cadmium monosulfide (CdS) (P3m1, trigonal), (0001)-plane biaxial strain: -3% by PBEsol -> atomic volume 24.0 Å³/atom; vs experiment: unstrained CdS (F-43m): volume = 24.81 Å³/atom (diffraction)
Si₈C₃Ge₅ (Pm, monoclinic), external pressure of 4 GPa by PET-OMat-S (machine-learned potential) -> atomic volume 16.8 Å³/atom